| Formula | Symmetry | Case | observed | Theory | Remark | Electron affinity [eV] |
|---|---|---|---|---|---|---|
| GaP | - | slab model of the (110) surface, about 10 Å thick, with Sb for the outermost P | - | r²SCAN | - | 4.1 |
| h-MgO | P63/mmc | (11-20) surface, 5.2 Å film | MgO (Fm-3m): electron affinity = 1 eV | PBEsol | - | 2.3 |
| hexagonal ZrSiC2 | P6_3mc | (10-10)-oriented surface, 5.7 Å film | - | PBEsol | - | 3.0 |
| monoclinic NaLiY2Se4 | C2/m | (010)-oriented surface, 6.1 Å film | - | vdW-DF2 | - | 3.2 |
| trigonal ScCuS2 | P3m1 | (11-20)-oriented surface, 9.3 Å film | - | PBE | - | 3.8 |
| In2PSb | P3m1 | (11-20) surface, 8.9 Å film | - | r2SCAN+rVV10 | - | 3.9 |
| orthorhombic Cd4ZnTe5 | Imm2 | (100)-oriented surface, 9.2 Å film | - | PBE | - | 3.9 |
| monoclinic AlNbO4 | C2/m | (001)-oriented surface, 12.3 Å film | - | HSE06@PBE | - | 2.8 |
| orthorhombic CsCNS | Pnma | (100)-oriented surface, 4.0 Å film | - | HSE06@PBE | - | 1.4 |
| hexagonal MoSeTe | P6_3mc | 2D sheet, 2 layers | - | LDA | doubtful | 3.6 |
| trigonal WSSe | P3m1 | 2D sheet, 3 layers | - | vdW-DF-cx | doubtful | 5.1 |
| rhombohedral LaAlO3 | R-3c | (11-20)-oriented surface, 5.4 Å film | - | PBE+D3 | - | 1.9 |
| Sc2InN3 | C2/m | (100) surface, 14.2 Å film | - | PBE | - | 3.7 |
| Bi5SbSeTe8 | - | neutral Se_Te (site 2 of 8) in a sheet, 30-atom cell | - | r2SCAN+D4 | doubtful: the reference from which the result counts may be unsound | 4.5 |
| α-V2O5 | Pmmn | 2D sheet, 1 layer | V2O5 (Pmmn): electron affinity = 6.46 eV | HSEsol | - | 6.3 |
| monoclinic Sn2SSe3 | P2_1/m | 2D sheet, 3 layers | - | PBE0@PBE | doubtful | 4.8 |
| tetragonal KH2N | P4_2/ncm | (100)-oriented surface, 7.4 Å film | - | r²SCAN | - | 0.9 |
| rhombohedral BiSbSe3 | R3m | 2D sheet, 1 layer | - | PBE+D3(BJ) | doubtful | 5.0 |
| trigonal Cd2SeTe | P3m1 | (11-20)-oriented surface, 4.5 Å film | - | LDA | - | 3.6 |
| monoclinic Mo2TeS3 | Cm | 2D sheet, 2 layers | - | PBE0@PBE | doubtful | 2.9 |
| monoclinic NbVO5 | Cm | (010)-oriented surface, 5.6 Å film | - | PBEsol | - | 4.8 |
| γ-InSe | R3m | sheet, 1 layer | InSe (layered, R3m): electron affinity = 4.45 eV (few layers) | PBE+D3 | - | 4.5 |
| monoclinic GeSiO4 | P2_1/c | (001)-oriented surface, 7.0 Å film | - | PBE0@PBE | - | 3.3 |
| trigonal CdSnMoO6 | P312 | (11-20)-oriented surface, 8.0 Å film | - | PBE | - | 5.6 |